DFT results

With PET-MAD-S 1.6 (machine-learned potential), we obtain for ordered Mg$_{0.2}$Zn$_{0.8}$Se$_{0.8}$Te$_{0.2}$ (#44) (remark: without LO-TO splitting) a highest zone-center phonon frequency of 329 cm⁻¹.
Calculations on BaCuIn3 (I-4m2) with HSE06 (remark: without LO-TO splitting) yield a highest zone-center phonon frequency of 163 cm⁻¹.
Calculations on laitakarite (Bi$_{4}$Se$_{2}$S) (under an applied pressure of 1.5 GPa) with rVV10 (remark: without LO-TO splitting) yield a highest zone-center phonon frequency of 204 cm⁻¹.
With PBEsol, we obtain for ordered BaHf$_{0.5}$Zr$_{0.5}$O$_{3}$ (#225) (under an applied pressure of 5 GPa) (remark: without LO-TO splitting) a highest zone-center phonon frequency of 839 cm⁻¹.
With HSE06, we obtain for PtPd$_{2}$ReO$_{6}$ (#65) (remark: doubtful: it relaxed to a cell whose proportions differ from the given one's by over 8%; without LO-TO splitting) a highest zone-center phonon frequency of 648 cm⁻¹.
With PBEsol, we obtain for InSbO$_{3}$ (#160) (remark: without LO-TO splitting) a highest zone-center phonon frequency of 665 cm⁻¹.
Calculations on Ca$_{2}$SrO$_{3}$ (#71) with MACE-MPA-0+D3(BJ) (machine-learned potential) (remark: without LO-TO splitting) yield a highest zone-center phonon frequency of 524 cm⁻¹.
With MACE-MPA-0 (machine-learned potential), we obtain for Ge$_{4}$SnC$_{3}$ (#156) (remark: without LO-TO splitting) a highest zone-center phonon frequency of 633 cm⁻¹.
Calculations on Os2N (P63/mmc) with HSEsol (remark: without LO-TO splitting) yield a highest zone-center phonon frequency of 493 cm⁻¹.
Calculations on Pb$_{6}$S$_{5}$Se (#164) with r2SCAN (remark: without LO-TO splitting) yield a highest zone-center phonon frequency of 234 cm⁻¹.
Calculations on PdPt$_{6}$Ti (#123) (under an applied pressure of 5 GPa) with r2SCAN (remark: without LO-TO splitting) yield a highest zone-center phonon frequency of 207 cm⁻¹.
Calculations on Pb$_{2}$PtCaO$_{6}$ (#65) (uniaxially strained by +1.5% along [100]) with PBEsol (remark: without LO-TO splitting) yield a highest zone-center phonon frequency of 596 cm⁻¹.
With r2SCAN, we obtain for CrB-type calcium monosilicide (-3% [100] uniaxial strain, lateral dimensions fixed) (remark: without LO-TO splitting) a highest zone-center phonon frequency of 385 cm⁻¹. In the lab, CaSi (Cmcm) shows a highest zone-centre phonon of 355.9 cm⁻¹ (film, micro-Raman at room temperature).
With bond-order (force field), we obtain for hexagonal cadmium telluride (uniaxially strained by +0.5% along [0001]) (remark: without LO-TO splitting) a highest zone-center phonon frequency of 184 cm⁻¹. In the lab, unstrained CdTe (F-43m) shows a highest zone-centre phonon of 141 cm⁻¹ (Raman scattering).
With PBEsol, we obtain for Zn$_{4}$BeSeTe$_{4}$ (#44) (remark: without LO-TO splitting) a highest zone-center phonon frequency of 449 cm⁻¹.
With PBEsol, we obtain for Pt$_{3}$Zr$_{2}$Ca (#123) (remark: without LO-TO splitting) a highest zone-center phonon frequency of 206 cm⁻¹.